DFT results

Ti2AlC MAX phase [P63/mmc], +1.5% biaxial strain in the (0001) plane, other dimensions held by GGA-PBEsol => DOS within ~0.2 eV of EF 0.335 states/eV per atom, strain energy per atom 7.046 meV/atom, average in-plane normal stress (+ tensile, − compressive) 5.401 GPa
γ-copper(I) bromide, under an applied pressure of 1 GPa by GW (G₀W₀@PBE) => calculated band-gap energy 1.3 eV [expt.: CuBr (F-43m) at ambient pressure: band gap = 3.08 eV]
L12 Cu₃Pd [Pm3̄m] by GGA-PBEsol => electron-phonon resistivity at 300 K 3 μΩ cm
rhombohedral boron suboxide (B₆O) [R3̄m] by revPBE (remark: doubtful) => directionally averaged hole effective mass (harmonic mean) 0.544 mₑ
tetragonal nitinol (TiNi) [P4/nmm] by GGA-PBE => calculated band-gap energy 0.0 eV [expt.: TiNi (austenite, Pm-3m): band gap = 0 eV (metallic, no gap)]
LaNi2Si2 [I4/mmm] by PW91 => DOS within ~0.2 eV of EF 0.763 states/eV per atom
ScAu2Al [Fm-3m] by DFT-LDA => volume 17 Å3/atom
hexagonal niobium phosphide (NbP) [P6̄m2] by PET-OMAD-S (machine-learned potential) => GH 101.1 GPa, E_Hill 254.4 GPa, elastic stiffness c11 240.7 GPa, elastic stiffness c12 106.0 GPa, elastic stiffness c13 144.5 GPa, elastic stiffness c33 355.1 GPa
W2N [I41/amd], on the lattice of Ti2N by PET-OMat-S (machine-learned potential) (remark: without LO-TO splitting) => ω_max(Γ) 579 cm^-1
trigonal GaScN₂ [P3m1] by PET-OMAD-S (machine-learned potential) (remark: without LO-TO splitting) => ω_max(Γ) 623 cm^-1
Ca3NSb [Pm-3m], -0.8% uniaxial strain along [001] by GGA-PBEsol (remark: doubtful: the gap is so narrow that the bands may be inverted) => directionally averaged hole effective mass (harmonic mean) 0.141 mₑ
tetragonal AlAgNi [I4mm] by BLYP => calculated band-gap energy 0.0 eV
trigonal Pt₂RhIr [P3m1] by GGA-PBEsol => Debye temperature ΘD from the average sound velocity 323.8 K
trigonal AgRhIr₂ [P3m1] by r²SCAN => ρ0λ averaged over transport directions 6.008 10⁻¹⁶ Ω m², resistivity–mean free path product in the basal plane 5.264 10⁻¹⁶ Ω m², out-of-plane (c-axis) ρλ product 8.377 10⁻¹⁶ Ω m², νH 0.318, longitudinal wave speed cL in a polycrystal 4.780 km/s, speed of sound (shear waves, polycrystal) 2.471 km/s
BaGe2 [P-3m1] by GGA-PBEsol => volume 27 Å3/atom [expt.: BaGe2 (I41/amd): volume = 27.76 Å³/atom (diffraction)]
tetragonal RbSe₂ [I4/mmm] by GGA-PBEsol => ΔHf -0.5 eV atom⁻¹
hexagonal Cu₆RhPt [P6̄m2] by GGA-PBEsol => electron-phonon resistivity at 300 K 9 μΩ cm
cubic BAs [F-43m] by GW (G₀W₀@PBEsol) => calculated band-gap energy 1.7 eV [expt.: band gap = 1.82 eV (zincblende)]
InBN2 [P-4m2], +1% biaxial strain in the (001) plane by GW (G₀W₀@PBEsol) => calculated minimum direct band gap 1.670 eV
zinc-blende boron phosphide [F4̄3m], +1.6% axial strain in the [001] direction by PET-MAD-S 1.6+D3(BJ) (machine-learned potential) => volume 12 Å3/atom [expt.: unstrained BP (F-43m): volume = 11.77 Å³/atom (diffraction)]
rhombohedral AgRu [R3̄m] by MACE-MPA-0 (machine-learned potential) => volume 16 Å3/atom
AlB2-type niobium diboride by GGA-PBEsol => elastic stiffness c33 466.4 GPa, elastic stiffness c44 236.2 GPa, νH 0.208, longitudinal wave speed cL in a polycrystal 9.249 km/s, speed of sound (shear waves, polycrystal) 5.616 km/s, Debye temperature ΘD from the average sound velocity 885.2 K [expt.: Debye temperature = 720 K (300 K)]
trigonal InAl₂N₃ [P3̄m1] by GGA-PBE => ΔHf -0.6 eV atom⁻¹
cubic dicalcium silicide (Ca₂Si) [Fm3̄m] by GGA-PBE => GH 24.76 GPa, E_Hill 60.74 GPa, elastic stiffness c11 83.05 GPa, elastic stiffness c12 14.01 GPa, elastic stiffness c44 19.78 GPa